Within PET-OMat-S (machine-learned potential), Ga2SrAs2 in P6_3/mmc (constrained to the SrGa2P2 lattice) is found to have a bulk modulus of 76 GPa.
Within PET-MAD-S 1.6 (machine-learned potential), ZnKRbTe in F-43m is found to have a bulk modulus of 16 GPa.
Bi3Ag4Ca4Sb in I4mm was studied in DFT (PBEsol), where its bulk modulus equals 49 GPa.
Pd2Pt7La3 in R-3m was studied in PET-OMat-S (machine-learned potential), where its bulk modulus equals 141 GPa.
Within DFT (r2SCAN), CuAgNiCo in Pmm2 is found to have a bulk modulus of 153 GPa.
Within PET-MAD-S 1.6 (machine-learned potential), GaZn3Sr4 in Pmm2 is found to have a bulk modulus of 28 GPa.
Within DFT (r2SCAN), BiBa2H in P4/nmm is found to have a bulk modulus of 30 GPa.
Within EAM (force field), WPt7 in Fm-3m is found to have a bulk modulus of 243 GPa.
Within PET-OMat-S (machine-learned potential), HfNb3Pt4Si4 in Pm is found to have a bulk modulus of 209 GPa.
Sn4Cu2Ag in R-3m was studied in PET-OMat-S (machine-learned potential), where its bulk modulus equals 60 GPa.
Within MACE-MPA-0 (machine-learned potential), AlB2 in P6/mmm is found to have a bulk modulus of 246 GPa. Experiment gives it a bulk modulus of 170 GPa.
Co6WTa5 in Immm was studied in DFT (r2SCAN) (remark: doubtful: a missing or small moment may come from starting with too little spin, or none), where its bulk modulus equals 248 GPa.
Within LDA+U, marshite (CuI) is found to have a bulk modulus of 51 GPa. Experimentally, CuI (F-43m) has a bulk modulus of 36.6 GPa (powder, high-pressure neutron diffraction).
TlAg2KSe2 in P-3m1 was studied in GAM, where its bulk modulus equals 23 GPa.
Within DFT (PBEsol), In3AlMo2Sc in Cm is found to have a bulk modulus of 124 GPa.
Ga4Ti3 in Immm was studied in PET-OMat-S (machine-learned potential), where its bulk modulus equals 110 GPa.
Ta5Al2C3 in R-3m was studied in PET-OMat-S (machine-learned potential), where its bulk modulus equals 205 GPa.
C6H14N2Te10 in P-1 was studied in rVV10, where its bulk modulus equals 15 GPa.
GaSc3 in Pm-3m was studied in MACE-MPA-0 (machine-learned potential), where its bulk modulus equals 66 GPa.
AlRhRuTi in F-43m was studied in PET-OMat-S (machine-learned potential), where its bulk modulus equals 202 GPa.
AlAg7 in P-1 was studied in PET-MAD-S 1.6 (machine-learned potential), where its bulk modulus equals 84 GPa.
Within DFT (r2SCAN), Sn8Ni2Co in P-1 is found to have a bulk modulus of 78 GPa.
Sn6Ru5Mn in C2/m was studied in DFT (PBEsol), where its bulk modulus equals 147 GPa.
TiNb2Ta2N5 in P-6m2 was studied in PET-OMat-S (machine-learned potential), where its bulk modulus equals 310 GPa.